DFT results

We ran PBE on Cu2Al2S3Se (C2) and found that its calculated energy band gap is 1.52 eV.
When Cd$_{3}$SeTe$_{2}$ (P$\bar{6}$m2) is calculated with r2SCAN, the ΔH$_{f}$ is -0.39 eV/atom.
We ran LDA on zinc-blende BP (F-43m) (-4.5% uniaxial strain along [111], other dimensions held) and found that its energy difference ΔE with respect to the unstrained lattice is 33.38 meV/atom and its axial stress under uniaxial loading (tensile positive) is -21.78 GPa.
When Hf3VN4 (Pm-3m) (on the lattice of Hf3TiN4) is calculated with MACE-MPA-0 (machine-learned potential), the bulk elastic modulus is 257 GPa.
When molybdenum silicide (Mo$_{3}$Si) (Fm$\bar{3}$m) (at the lattice parameters of Fe$_{3}$Si) is calculated with PBE (remark: without LO-TO splitting), the highest-frequency Γ mode without LO–TO splitting is 500 cm⁻¹.
When ZnGeO2 (Cmc21) is calculated with HSE06@PBE, the calculated smallest valence-to-conduction band gap at the same k-point is 3.023 eV.
When CuGaSeTe (I2$_{1}$2$_{1}$2$_{1}$) is calculated with r2SCAN, the ΔH$_{f}$ is -0.44 eV/atom.
When In$_{7}$P$_{3}$Sb$_{4}$ (Imm2) (uniaxial strain ε = -0.5% along [100]) is calculated with MACE-MPA-0 (machine-learned potential), the energy difference ΔE with respect to the unstrained lattice is 0.136 meV/atom and the axial stress under uniaxial loading (tensile positive) is -0.276 GPa.
When lead tin ruthenium oxide (Pb$_{3}$SnRu$_{2}$O$_{9}$) (P4/mmm) is calculated with vdW-DF-cx, the net magnetic moment μ is 0.24 Bohr magnetons per atom.
We ran LDA on lithium niobium osmium oxide (Li$_{2}$NbOsO$_{6}$) (R3) (+2.4% (0001) biaxial strain, out-of-plane dimension fixed) and found that its mean nearest-neighbor separation is 1.962 Å, its minimum first-shell coordination distance d$_{min}$ of Li is 2.087 Å and its distance from Li to its farthest first-shell neighbor is 2.108 Å.
We ran LDA on B$_{2}$NP (P3m1) (uniaxial ε_[1$\bar{1}$00] = +1%, ε$_{⊥}$ = 0) and found that its frequency of the lowest Γ-point optical mode (negative values denote imaginary frequencies) is 268.4 cm⁻¹.
We ran GLLB-SC on a nanosheet of indium bromide (InBr$_{3}$) and found that its calculated energy band gap is 5.23 eV.
When AlPO4 (I-4) is calculated with HSE06@PBE, the calculated smallest valence-to-conduction band gap at the same k-point is 7.658 eV.
When indium aluminum phosphide (InAlP$_{2}$) (R3m) (at the lattice parameters of GaAlP$_{2}$) is calculated with HSE06@PBE, the calculated energy band gap is 1.79 eV. Experiment gives Al0.5In0.5P (alloy, F-43m) a smallest direct gap of 2.61 eV (film, 6e+17 carriers per cm³, p-type cladding layer in laser structure, photoreflectance).
When indium scandium aluminum nitride (InSc$_{2}$AlN$_{4}$) (P$\bar{4}$m2) is calculated with r2SCAN, the electron effective mass is 0.32 m0.
We ran LAK on the Nb-Ta-Ir-Pt compound NbTa$_{5}$IrPt (Pmm2) ((100)-plane biaxial strain: +1%) and found that its average DOS within approximately ±0.2 eV of the Fermi level is 0.699 states/eV per atom.
We ran GFN1-xTB (tight binding) on anti-CdI2-type Ti$_{2}$O and found that its average DOS within approximately ±0.2 eV of the Fermi level is 2.029 states/eV per atom and its average Fermi velocity is 0.804 10⁵ m/s.
When AgBiGe$_{2}$P$_{4}$ (I$\bar{4}$) is calculated with PBE, the theoretical density is 5.043 g/cm3, the mean nearest-neighbor separation is 2.445 Å, the lattice constant a is 5.999 Å, the c-axis lattice parameter is 10.72 Å and the mean bond length between the Ag site and its 4 nearest neighbours is 2.536 Å.
We ran PET-MAD-S 1.6 (machine-learned potential) on tungsten molybdenum oxide (WMoO$_{6}$) (Imma) and found that its frequency of the lowest Γ-point optical mode (negative values denote imaginary frequencies) is -229.3 cm⁻¹.
When Ba₂RuSnO₆ (P4/mmm, no. 123) is calculated with SCAN (remark: doubtful: the run may have ended in a false, metastable or unconverged electronic or spin state), the average DOS within approximately ±0.2 eV of the Fermi level is 0.571 states/eV per atom and the largest atomic spin magnetic moment is 0.000 μB.
When a sheet of SnPtS4 is calculated with HSE06@PBE, the ionization energy is 6.67 eV.
When aluminum indium nitride (Al$_{5}$InN$_{6}$) (P$\bar{3}$m1) (+5.4% shear, axes [1$\bar{1}$00] and [0001]) is calculated with GW (G0W0@PBEsol), the calculated smallest valence-to-conduction band gap at the same k-point is 4.757 eV.
When the Ta-Nb-Mo compound TaNbMo$_{3}$ (R3m) (uniaxial strain ε = +1.2% along [1$\bar{1}$00]) is calculated with PET-OMat-S (machine-learned potential), the energy difference ΔE with respect to the unstrained lattice is 1.467 meV/atom and the axial stress under uniaxial loading (tensile positive) is 2.281 GPa.
When W7Ru (P-4m2) is calculated with rVV10, the calculated energy band gap is 0.00 eV.
When Cu2ZnSnSe4 (I-42m) (+1.6% biaxial strain in the (001) plane) is calculated with PBEsol, the lattice constant a is 5.756 Å, the c-axis lattice parameter is 11.09 Å, the theoretical density is 5.666 g/cm3, the mean nearest-neighbor separation is 2.431 Å, the minimum first-shell coordination distance d$_{min}$ of Se is 2.396 Å and the distance from Se to its farthest first-shell neighbor is 2.600 Å. Experimentally, unstrained Cu2ZnSnSe4 (stannite, I-42m) has a density of 5.67 g/cm³ (298 K). Experimentally, unstrained Cu2ZnSnSe4 (I-42m) has a = 5.696, c = 11.385 Å.
We ran EAM (force field) on NiCu2 (I4/mmm) and found that its average volume per atom is 11.5 A^3/atom.
We ran MACE-MPA-0 (machine-learned potential) on fluorite-type PtAl$_{2}$ (Fm$\bar{3}$m) (remark: without LO-TO splitting) and found that its highest-frequency Γ mode without LO–TO splitting is 283 cm⁻¹.
When NiAgAl2 (R3m) (-1.5% biaxial strain in the (0001) plane) is calculated with PBE, the average volume per atom is 14.8 A^3/atom.
When NbVCSi (R3m) is calculated with r2SCAN, the ΔH$_{f}$ is -0.43 eV/atom.
We ran LDA on Hg$_{2}$FI (I4mm) (remark: doubtful: it includes the strain energy of another functional's geometry) and found that its ΔH$_{f}$ is -0.79 eV/atom.
We ran SCAN on rock-salt NbC (Fm-3m) (remark: doubtful: it includes the strain energy of another functional's geometry) and found that its ΔH$_{f}$ is -0.65 eV/atom. In the lab, it shows a formation enthalpy of -139.8 kJ/mol (NaCl type).
We ran r2SCAN on CaCdPF (P4/nmm) and found that its ΔH$_{f}$ is -1.94 eV/atom.